Simulation summary

CHGNet 0.3.0 (machine-learned potential) predicts that AuTa in P4/mmm has a V/N of 17.7 Å3/atom. DFT-PBE predicts that rock-salt ScN in Fm-3m has an a-axis lattice constant of 4.510 Å, a ρ of 4.268 g/cm3, an average nearest-neighbour interatomic distance of 2.255 Å, a min. N–1NN distance of 2.255 Å and a longest N bond length in the first coordination shell of 2.255 Å. Experiment gives it a = 4.502 Å (rocksalt) and a density of 4.21 g/cm³ (cubic, theoretical (fully dense) density). DFT-PBEsol predicts that NaBiTiSnO6 in R3 ([11-20] axis strained uniaxially by -3%) has a c lattice constant of 13.98 Å, a ρ of 6.770 g/cm3, an average nearest-neighbour interatomic distance of 2.035 Å, a min. Sn–1NN distance of 2.016 Å, a longest Sn bond length in the first coordination shell of 2.140 Å and an avg. transverse strain ε_T of 1.098 %. DFT-PBEsol gives Ag2CuSn in I-4m2 a heat of formation of 0.03 eV per atom. PET-OMat-S (machine-learned potential) gives RuCoNi2Si8 in Cm (shear strain of +3.6% between the [100] and [010] directions) an E_strain of 2.221 meV atom⁻¹ and a shear stress τ of 1.476 GPa. DFT (LDA) gives Pb4SnS3Te2 in I4mm ((001)-plane biaxial strain: -1.5%) an E_strain of 5.601 meV atom⁻¹ and a half-trace of the in-plane stress tensor (compression negative) of -2.123 GPa. DFT-PBEsol gives cotunnite-type calcium dihydride a static dielectric constant κ of 10.7. DFT-PBEsol predicts that paraelectric LN in R-3c (under 2.5 GPa pressure) has a V/N of 10.4 Å3/atom. When LiNbO3 (R-3c) at ambient pressure is measured, the volume is 10.29 Å³/atom (diffraction). DFT-PBEsol predicts that Ce3Tl in Pm-3m has an a-axis lattice constant of 4.710 Å, a ρ of 9.929 g/cm3, an average nearest-neighbour interatomic distance of 3.330 Å, a min. Tl–1NN distance of 3.330 Å and a longest Tl bond length in the first coordination shell of 3.330 Å. SCAN predicts that Hf2W in Fmmm has a density of states within about 0.2 eV of the Fermi energy of 1.306 states/eV per atom and an avg. Fermi velocity v_F of 3.644 10⁵ m/s. DFT-PBE gives CuCo3 in P-6m2 an a-axis lattice constant of 2.499 Å, a c lattice constant of 8.236 Å, a ρ of 8.961 g/cm3, an average nearest-neighbour interatomic distance of 2.468 Å, a min. Cu–1NN distance of 2.499 Å and a longest Cu bond length in the first coordination shell of 2.571 Å. DFT-HSE06 predicts that a freestanding sheet of LiGaSSe (remark: doubtful: this k-mesh is coarse for a metal) has a vacuum work function of 6.09 eV. MACE-MPA-0 (machine-learned potential) predicts that Ag3In3SnSb in Pmm2 ([010] axis strained uniaxially by -1.2%) has a V/N of 24.3 Å3/atom. PBE+D2 predicts that a freestanding sheet of Ge2PBr (+2% in-plane biaxial strain) has a directional harmonic mean hole mass ⟨1/m_h*⟩⁻¹ of 0.293 m₀. Stillinger-Weber (force field) gives 4H-zinc(II) sulfide in P63mc (remark: without LO-TO splitting) a highest phonon wavenumber at q = 0 (without LO–TO splitting) of 473 cm^-1. Experiment gives ZnS (F-43m) a highest zone-centre phonon of 277.5 cm⁻¹ (16 K, Raman scattering). PET-OMat-S (machine-learned potential) predicts that ordered GeS0.25Se0.25Te0.5 in Pmm2 has a V/N of 25.4 Å3/atom. DFT-PBEsol predicts that rocksalt lead(II) telluride in Fm-3m (remark: doubtful) has a static dielectric constant κ of 191.8. As measured, PbTe (Fm-3m) has a static permittivity of 400 (Lyddane-Sachs-Teller relation with measured phonon frequencies). r2SCAN+rVV10 predicts that ZrSnSe4 in I-4 has a theoretical direct gap E_g,dir of 1.385 eV. DFT-PBE gives Ba2Rh2N3F3 in Fmm2 a density of states within about 0.2 eV of the Fermi energy of 0.424 states/eV per atom. DFT-PBE gives ordered MgSn0.5Si0.5O3 in R3 (remark: doubtful) a directional harmonic mean hole mass ⟨1/m_h*⟩⁻¹ of 2.093 m₀. DFT (LDA) predicts that titania in Fd-3m has a V/N of 23.8 Å3/atom. Experiment gives TiO2 (P42/mnm) a volume of 10.41 Å³/atom (diffraction). PBE+U gives Rb2V2O3F2 in C2/m an a-axis lattice constant of 12.25 Å, a cell length b of 8.760 Å, a c lattice constant of 6.774 Å and a lattice angle β of the conventional cell of 92.20 °. vdW-DF-cx gives ordered Sn0.5Ge0.5 in Pm (shear strain of +1.12% between the [010] and [001] directions) a density of states within about 0.4 eV of the Fermi energy of 0.086 states/eV per atom, an E_strain of 0.307 meV atom⁻¹ and a shear stress τ of 0.288 GPa. MACE-MPA-0 (machine-learned potential) gives ordered Sn0.2Si0.8C in P3m1 a c44 of 101.8 GPa.